Simulation summary

crystal & symmetry & theory & volume [Å^3/atom] & experiment \\
\hline
Be & P6$_3$/mmc & PET-OMAD-S (machine-learned potential) & 7.8 & volume = 8.11 Å³/atom (diffraction) \\
Cu2TlTe2 & I4/mmm & DFT-PBEsol & 23.5 & - \\
CuPt-ordered AsGa$_2$Sb & - & SevenNet-l3i5 (machine-learned potential) & 26.5 & - \\
GeO$_4$Si & C222$_1$ & PET-OMat-S (machine-learned potential) & 15.3 & - \\
BiSbSe$_3$ & R3m & PET-OMAD-S+D3(BJ) (machine-learned potential) & 25.7 & - \\
AlCN$_3$Ta$_3$ & Pmm2 & MACE-MPA-0 (machine-learned potential) & 10.6 & - \\
As$_2$GaIn$_3$PSb & Pm & DFT-PBE & 29.4 & - \\
NbO$_4$Y & P2/c & SevenNet-l3i5 (machine-learned potential) & 12.7 & NbO4Y (C2/c): volume = 12.22 Å³/atom (diffraction) \\
HgZnSeTe & R3m & Stillinger-Weber (force field) & 27.7 & - \\
Mg2La12InPb & P1 & DFT-r2SCAN & 33.9 & - \\
B$_2$LaRh$_3$ & P6/mmm & SevenNet-0 (machine-learned potential) & 13.9 & volume = 13.63 Å³/atom (diffraction) \\
Bi$_2$Pt & I4/mmm & DFT-PBEsol & 24.3 & Bi2Pt (Pa-3): volume = 25.09 Å³/atom (diffraction) \\
Ti2Cl3I3 & Pm & optB88-vdW & 30.4 & - \\
zinc blende AlP & F$\bar{4}$3m & PBEsol+D3 & 20.4 & - \\
Co$_3$IrSb$_4$Ti$_4$ & P$\bar{4}$3m & DFT-PBEsol & 17.1 & - \\
α-Cl$_3$Ti & - & optB88-vdW & 22.6 & volume = 24.04 Å³/atom (diffraction) \\